DFT results

- Al8RhTi2 (P4/mmm, no. 123): vdW-DF3-opt2 V/N 15.9 Å3/atom
- IrRu5MoW (Amm2, no. 38): SevenNet-0 (machine-learned potential) frequency of the lowest Γ-point optical mode (negative values denote imaginary frequencies) 53.96 cm^-1
- tetragonal SrHfO3 (I4/mcm): r2SCAN+D3(BJ)-ATM V/N 13.6 Å3/atom
- In4O4I3Br (Cm, no. 8): r2SCAN+D3(BJ) average nearest-neighbor distance at the 4-coordinate In site 2.178 Å
- ordered Si0.5Ge0.5 (Fmmm, no. 69), at 2 GPa: HSE06 computed bandgap 0.53 eV; vs observed: Si0.5Ge0.5 (alloy, amorphous): optical gap 1.43 eV (film, hydrogenated a-Si,Ge:H, about 50 at.% Ge, magnetron sputtered, Tauc plot)
- SrAuIn2Ge (I4mm): PBEsol resistivity ρ at 300 K 17.9 μΩ-cm
- GaPd2Sr (R-3m, no. 166): MACE-MPA-0 (machine-learned potential) VRH shear modulus G 22.30 GPa, E_Hill 58.26 GPa, elastic constant C11 104.2 GPa, elastic constant C12 47.80 GPa, elastic constant C13 26.09 GPa, elastic constant C33 63.96 GPa
- ruthenium dinitride (Pnnm, no. 58), at 9 GPa: optB88-vdW computed bandgap 0.00 eV
- Ga2S2Te (I4_1md, no. 109): r²SCAN V/N 26.1 Å3/atom
- Rb2I2BrCl3 (R3m): SG4 electron effective mass 0.97 m₀
- CaN6 (Fddd, no. 70): B3LYP+SOC computed bandgap 5.07 eV
- Ga5InSe5S (Cm, no. 8): rVV10 harmonic average of the effective mass of holes over crystal directions 0.108 m₀, VRH shear modulus G 17.46 GPa, E_Hill 44.16 GPa, Poisson's ratio νH in the Hill approximation 0.265
- MoBa3O6 (C2/m, no. 12), (001) in-plane biaxial strain of -0.75%: PBEsol frequency of the lowest Γ-point optical mode (negative values denote imaginary frequencies) 65.22 cm^-1, average high-frequency dielectric constant 4.961, mean long-wavelength refractive index 2.227
- Sn3Sr2O8 (C2/m, no. 12): B3LYP V/N 15.3 Å3/atom
- ordered Mg0.5Hg0.5Se (P-4m2, no. 115): HSE06 computed bandgap 1.50 eV
- AlCuNb4 (I422, no. 97): SCAN+rVV10 V/N 16.4 Å3/atom
- V5Ti (C2/m, no. 12): HSE06 (remark: doubtful: it relaxed to a cell whose proportions differ from the given one's by over 8%) formation energy per atom 0.04 eV atom⁻¹
- 1T-titanium diselenide (P-3m1, no. 164): HSE06 computed bandgap 0.00 eV; vs observed: band gap 0.08 eV (1T, normal state (1x1x1), 300 K, ARPES)
- VTi2C3 (P-3m1, no. 164): PBEsol ρλ figure of merit for basal-plane transport 13.68 10⁻¹⁶ Ω m², (ρλ)_c 11.04 10⁻¹⁶ Ω m², Poisson's ratio νH in the Hill approximation 0.207, longitudinal sound speed in the polycrystalline material 10.31 km s⁻¹, transverse acoustic velocity vT in polycrystalline form 6.269 km s⁻¹, θD from the mean sound velocity 974.7 K
- nickel monosilicide (Pmmn, no. 59), under +2.25% shear between [001] and [010]: SCAN (remark: doubtful: the cell isn't fully relaxed) mean density of states in a window of roughly ±0.2 eV centred on EF 0.255 states/eV per atom, mean Fermi speed 6.097 10⁵ m/s, strain energy 2.269 meV atom⁻¹, shearing stress (τ) 2.892 GPa
- WSTe (R3m), -1% biaxial strain in the (0001) plane: SevenNet-0+D3(BJ) (machine-learned potential) strain energy 2.129 meV atom⁻¹, avg. in-plane stress (+ = tension) -1.756 GPa
- PdK2O3 (C2/m, no. 12): BLYP (remark: doubtful: it includes the strain energy of another functional's geometry) formation energy per atom -1.03 eV atom⁻¹
- BiPdBaO6 (P312, no. 149): r²SCAN crystallographic density Dx 6.220 g/cm³, mean nearest-neighbour distance 2.068 Å, lattice constant a 5.402 Å, c-axis lattice parameter 5.797 Å, average nearest-neighbor distance at the 6-coordinate Pd site 1.973 Å
- Sn3FeMn2 (Cmmm, no. 65): HSE06 (remark: doubtful) frequency of the lowest Γ-point optical mode (negative values denote imaginary frequencies) 65.27 cm^-1